crystal, symmetry, case, functional, remark, result, experimental value
tetragonal AuMnSb, "I4̄m2, no. 119", -, SevenNet-0 (machine-learned potential), doubtful, shear modulus (Hill average) 1.82 GPa; Young's modulus (Hill average) 5.41 GPa; Poisson's ratio (Hill average) 0.488; longitudinal speed of sound in a polycrystal 2.939 km/s; transverse speed of sound in a polycrystal 0.445 km/s; elastic Debye temperature 53.64 K, -
CuAu-ordered InGaSb₂, -, -, PBE, "doubtful: the run may have ended in a false, metastable or unconverged electronic or spin state", shear modulus (Hill average) 21.44 GPa; Young's modulus (Hill average) 54.63 GPa; elastic constant C11 69.47 GPa; elastic constant C12 21.26 GPa; Poisson's ratio (Hill average) 0.274; Vickers hardness (empirical estimate) 3.238 GPa, -
tetragonal Ba₂MnCoO₆, "P4/mmm, no. 123", -, MACE-MPA-0 (machine-learned potential), -, shear modulus (Hill average) 58.41 GPa; Young's modulus (Hill average) 141.6 GPa; elastic constant C11 159.3 GPa; elastic constant C12 41.65 GPa; elastic constant C13 58.72 GPa; elastic constant C33 107.4 GPa, -
B2 MgAg, "Pm3̄m, no. 221", -, SevenNet-0 (machine-learned potential), -, shear modulus (Hill average) 11.91 GPa; Young's modulus (Hill average) 33.47 GPa; elastic constant C11 62.84 GPa; elastic constant C12 57.22 GPa; elastic constant C44 27.65 GPa, "C11 83.8 GPa (beta', single crystal, 300 K), C12 56.35 GPa (beta', single crystal, 300 K), C44 47.5 GPa (at 300 K, by ultrasonic pulse-echo, on a single crystal)"
rhombohedral Fe₂NF, "R3̄m, no. 166", -, MACE-MPA-0 (machine-learned potential), -, shear modulus (Hill average) 34.68 GPa; Young's modulus (Hill average) 95.78 GPa; elastic constant C11 205.9 GPa; elastic constant C12 84.76 GPa; elastic constant C13 86.53 GPa; elastic constant C33 295.3 GPa, -
orthorhombic CdMg₃STe₃, "Pmm2, no. 25", -, PET-MAD-S 1.6 (machine-learned potential), -, shear modulus (Hill average) 14.61 GPa; Young's modulus (Hill average) 39.16 GPa; Poisson's ratio (Hill average) 0.340; longitudinal speed of sound in a polycrystal 3.863 km/s; transverse speed of sound in a polycrystal 1.903 km/s; elastic Debye temperature 202.8 K, -
tetragonal PbZrO₂Se, "P4/mmm, no. 123", in the unit cell of BaZrO₂Se, PBEsol, -, shear modulus (Hill average) 48.98 GPa; Young's modulus (Hill average) 125.0 GPa; elastic constant C11 204.6 GPa; elastic constant C12 78.95 GPa; elastic constant C13 24.98 GPa, -
cadmium telluride, -, -, PET-OMat-S (machine-learned potential), -, shear modulus (Hill average) 12.67 GPa; Young's modulus (Hill average) 33.84 GPa; elastic constant C11 44.07 GPa; elastic constant C12 29.28 GPa; elastic constant C44 18.19 GPa; Poisson's ratio (Hill average) 0.335, "shear modulus 14.2 GPa, Young's modulus 36.52 GPa (cubic), C11 53.8 GPa (single crystal, 300 K), C12 36.8 GPa (298 K), C44 20.2 GPa (at room temperature, on a single crystal), Poisson's ratio 0.41 (zincblende)"